Measurements on Ag3Sn (Pmmn) find a volume of 18.49 Å³/atom (diffraction). According to MACE-MPA-0 (machine-learned potential), epsilon-Ag₃Sn has an atomic volume of 19.5 Å³ per atom.
At the r2SCAN level, AlB2-type B₂Zr (space group P6/mmm) shows an average DOS within approximately ±0.2 eV of the Fermi level of 0.095 states/eV per atom.
At the PBEsol level, Mo₃N₂ (space group R3m) shows an average DOS within approximately ±0.2 eV of the Fermi level of 0.514 states/eV per atom.
At the PBE level, Mg₂O₆SiSn (space group Cm) (on the lattice of Mg2SiGeO6) shows an average nearest-neighbor distance ⟨d_NN⟩ of 1.849 angstrom and a Sn-site bond distance averaged over the first neighbor shell of 1.883 angstrom.
According to r2SCAN, a two-dimensional structure of Mo₂S₃Se (remark: doubtful: the gap is so narrow that the bands may be crossed or inverted) has a theoretical energy gap of 0.10 eV.
At the PBE level, N₆Nb₅V (space group P6̄m2) (-1% biaxial strain in the (11-20) plane) shows an a-axis length of 2.940 angstrom, a length of lattice vector c of 16.31 angstrom, a density ρ of 8.089 g cm⁻³, an average nearest-neighbor distance ⟨d_NN⟩ of 2.164 angstrom, a shortest center-to-vertex distance in the V coordination polyhedron of 2.103 angstrom and a longest V–neighbour distance in the first coordination sphere of 2.123 angstrom.
As measured, unstrained BaO3Ti (P4mm) has an electronic permittivity of 5.8 (from n squared) and a size of the birefringence of 0.064 (single crystal, at 600 nm). As measured, unstrained BaO3Ti (phase not stated) has a refractive index of 2.4 (single crystal, at 589 nm, described as isotropic). According to PBE, rhombohedral BaO₃Ti (-2% biaxial strain in the (0001) plane) has a wavenumber of the lowest-lying optical phonon at the Brillouin zone centre (negative if imaginary) of 159.2 cm-1, an orientationally averaged electronic relative permittivity ε_r,∞ of 5.731, a mean long-wavelength refractive index of 2.394 and a signed birefringence (n_ε − n_ω) of -0.101.
According to PBE, InAl4GaN6 (space group P3m1) (remark: doubtful: it includes the strain energy of another functional's geometry) has an E_f of -0.92 eV atom⁻¹.
According to PBEsol, CsP₂V₂ (space group I4/mmm) has an average DOS within approximately ±0.2 eV of the Fermi level of 0.863 states/eV per atom.
According to PBE, Al₃Ga₂N₆Y (space group Cm) has a harmonic mean of the directional hole effective masses of 1.423 m0.
At the PBEsol level, NbRuIrCo (space group Pmmm) shows an isotropic aggregate V_S of 3.429 km/s and a Debye temperature from elastic wave velocities of 476.9 K.
At the PBEsol level, CaGa₂ (space group R3̄m) (remark: doubtful) shows an a-axis length of 4.226 angstrom and a shortest interatomic distance involving Ga of 2.453 angstrom.
At the GW (G0W0@PBE) level, B4 MgS shows a theoretical energy gap of 5.11 eV.
In the lab, AgBr6Cs2In (Fm-3m) shows an optical gap of 2.36 eV (powder, diffuse reflectance). At the PBE0 level, double perovskite AgBr₆Cs₂In (space group Fm3̄m) shows a theoretical energy gap of 1.88 eV.
According to PBEsol, Fe₃NiSi (space group P2₁3) (+3.6% biaxial strain in the (001) plane, other dimensions held) has an average nearest-neighbor distance ⟨d_NN⟩ of 2.406 angstrom, a shortest center-to-vertex distance in the Fe coordination polyhedron of 2.455 angstrom and a longest Fe–neighbour distance in the first coordination sphere of 2.684 angstrom.
At the PBE level, Al₅BN₈Sc₂ (space group P3m1) (remark: doubtful) shows a conduction-band effective mass of 1.08 m0.
Experiment gives unstrained TiS2 (P-3m1) a volume of 18.96 Å³/atom (diffraction). According to r2SCAN+rVV10, TiS2 (space group P-3m1) (+1.5% biaxial strain in the (0001) plane) has an atomic volume of 19.7 Å³ per atom.
According to r2SCAN, InPtSn (space group F4̄3m) (+3.6% uniaxial strain along [001], other dimensions held) has an average DOS within approximately ±0.2 eV of the Fermi level of 0.311 states/eV per atom and a mean magnitude of the group velocity on the Fermi surface of 10.64 10⁵ m/s.
According to rev-vdW-DF2, GeMg₄O₈Si (space group P3m1) (+0.8% uniaxial strain along [0001]) has a theoretical energy gap of 3.94 eV.
In the lab, unstrained AlAs (F-43m) shows a smallest direct gap of 3.02 eV (300 K). At the GW (G0W0@LDA) level, wurtzite AlAs (space group P6₃mc) (-3% biaxial strain in the (0001) plane) shows a theoretical minimum direct band gap of 2.659 eV.
As measured, AlCo (Pm-3m) has a density of 6.04 g/cm³ (given as specific gravity) and a = 2.863 Å (B2). According to PBEsol, B2 AlCo (space group Pm3̄m) has a density ρ of 6.295 g cm⁻³, an average nearest-neighbor distance ⟨d_NN⟩ of 2.451 angstrom, an a-axis length of 2.830 angstrom and a ⟨d_NN⟩ (Al site, 8-fold coordination) of 2.451 angstrom.
At the LDA level, CdHgS₃Zn (space group P3m1) (-3.6% biaxial strain in the (0001) plane) shows a wavenumber of the lowest-lying optical phonon at the Brillouin zone centre (negative if imaginary) of 26.28 cm-1.
At the optB88-vdW level, HfSe₄Sn (space group P3̄m1) (+1.6% biaxial strain in the (0001) plane, other dimensions held) shows a harmonic mean of the directional hole effective masses of 0.474 m0.
According to PBEsol, a sheet of WMoSe3Te (+1.5% uniaxial strain along a shortest lattice vector, other dimensions held) has a theoretical minimum direct band gap of 1.335 eV.